First-principles data

BaMoO4 (I41/a, #88), pressurized to 16 GPa
functional: LDA
conduction-band effective mass: 1.98 m0

C2N4Ti3Zr3 (Pmm2, #25), -2.4% uniaxial strain parallel to [010]
functional: r2SCAN
longest N–X distance (X = first-shell neighbor): 2.315 Å
average Poisson strain: 0.510 %

CuMg2S4Sc (Pmm2, #25)
functional: PET-OMAD-S (machine-learned potential)
volume: 21.5 Å³/atom

CoNi2InSb (P-6m2), +0.75% uniaxial strain along [1-100]
functional: r2SCAN
average Poisson strain: -0.267 %

MnS2Te (R-3m, #166), +2% biaxial strain in (0001), no Poisson relaxation
functional: PBEsol
remark: doubtful
magnetocrystalline anisotropy per atom (positive favours an easy axis over an easy plane): -0.089 meV atom⁻¹

AgCdMgSc3 (I4/mmm, #139), +2% biaxial strain parallel to (110)
functional: HSE06
volume: 22.2 Å³/atom

WAg (Pm-3m), at 12 GPa
functional: PBEsol
mean density of states in a window of roughly ±0.2 eV centred on EF: 1.171 states/eV per atom
average vF: 4.085 10⁵ m/s

GeSeSnTe (P63mc, #186)
functional: rev-vdW-DF2
formation energy per atom: -0.10 eV/atom

Fe2Sc2Ta (Cmmm, #65)
functional: PBEsol
lowest zone-center optical phonon frequency (negative if imaginary): 59.91 1/cm

SSeTe2Zn4 (Cm, #8), +0.8% uniaxial strain parallel to [001]
functional: MACE-MPA-0 (machine-learned potential)
volume: 25.8 Å³/atom

HgN6 (P21/c, #14)
functional: r²SCAN+D3(BJ)
harmonic average of the effective mass of holes over crystal directions: 2.386 m0

CCl3F3Ge (C2/m, #12), +3% uniaxial strain parallel to [100]
functional: GW (G₀W₀@r²SCAN)
calculated energy gap: 8.81 eV

Al2CuIr2MnZr2 (Fmm2, #42), +1.5% biaxial strain parallel to (100)
functional: r2SCAN
unit cell dimension a: 8.607 Å
cell parameter along the b axis: 8.927 Å
lattice parameter c: 12.85 Å
crystal density: 9.947 g/cm3
average nearest-neighbour interatomic distance: 2.652 Å
min. Ir–1NN distance: 2.665 Å

CrRh3 (Pm-3m, #221), -2% biaxial strain parallel to (001)
functional: PBEsol
crystal density: 11.73 g/cm3
average nearest-neighbour interatomic distance: 2.591 Å
min. Rh–1NN distance: 2.591 Å
longest Rh–X distance (X = first-shell neighbor): 2.640 Å
out-of-plane strain normal to (001): 1.693 %

AsITe (P21/m, #11), +2.4% biaxial strain parallel to (100)
functional: rev-vdW-DF2
harmonic average of the effective mass of holes over crystal directions: 0.490 m0
strain-induced change in total energy: 5.596 meV atom⁻¹
mean in-plane stress (negative in compression): 1.118 GPa

Al5Co2Ir2Ni (P-1, #2), ordered C2/m structure
functional: SOGGA11
magnetization M: 0.10 μ_B/atom

As2Mg4PRb (P4/mmm, #123)
functional: r2SCAN
θD from elastic constants: 277.1 K

Cs2InCrCl6 (Fm-3m)
functional: HSE06
remark: not the ground state
magnetization M: 0.30 μ_B/atom

Cd6Co (R-3)
functional: SevenNet-l3i5 (machine-learned potential)
volume: 20.1 Å³/atom

Rb2Sb2Si (Ibam, #72)
functional: SevenNet-0+D3(BJ) (machine-learned potential)
compression modulus: 12 GPa

HfNbPtS6 (P3m1, #156), -1% uniaxial strain parallel to [11-20]
functional: r²SCAN+D3(BJ)
R at 589 nm: 37.02 %
real refractive index (589 nm): 3.782
imaginary part of the refractive index at 589 nm: 1.073
real refractive index (193 nm): 2.227
imaginary part of the refractive index at 193 nm: 1.777

AlB2-type B2Cr
functional: PET-OMat-S (machine-learned potential)
C44: 167.7 GPa
Poisson's ratio (Voigt–Reuss–Hill average): 0.251
longitudinal acoustic velocity (polycrystalline average): 9.492 km/s
shear sound speed (polycrystalline): 5.473 km/s
θD from elastic constants: 922.0 K
experiment: C44 143.1 GPa (single crystal, 300 K, rectangular parallelepiped resonance), Poisson's ratio 0.206 (single crystal, 300 K, rectangular parallelepiped resonance), Debye temperature 690 K (calorimetric, low temperature, acoustic modes only convention, low-temperature heat capacity)

GaIn2SSe2 (P3m1, #156), applied [1-100]–[0001] shear of +3.6%
functional: r²SCAN0
calculated energy gap: 2.17 eV

AuEu6Pt2 (P-31m, #162)
functional: r2SCAN
volume: 35.0 Å³/atom

PS4Sc (P-1, #2), -2.25% biaxial strain parallel to (001)
functional: r²SCAN+D3(BJ)
conduction-band effective mass: 1.01 m0

BaK2MnO8V2 (P-3m1, #164), +2% biaxial strain in (11-20), no Poisson relaxation
functional: EV93
magnetization M: 0.36 μ_B/atom

Al2In3N2P3 (R3m, #160)
functional: PET-MAD-S 1.6 (machine-learned potential)
remark: without LO-TO splitting
highest phonon wavenumber at q = 0 (without LO–TO splitting): 710 1/cm

RhPdNi2Ge2 (P4mm)
functional: HSE06
mean density of states in a window of roughly ±0.2 eV centred on EF: 0.254 states/eV per atom

C7H8N4S (P21, #4), -3% biaxial strain in (001), no Poisson relaxation
functional: r²SCAN+D3(BJ)
calculated energy gap: 2.70 eV

Zr6N (P-31m), +0.5% uniaxial strain along [11-20]
functional: SevenNet-0 (machine-learned potential)
volume: 21.3 Å³/atom

Pt4AgPdPb2 (I4/mmm)
functional: PBEsol
volume: 17.0 Å³/atom

K2MgCl2I2 (I4/mmm), at 1.5 GPa
functional: G0W0+BSE
R at 589 nm: 9.256 %
real refractive index (589 nm): 1.875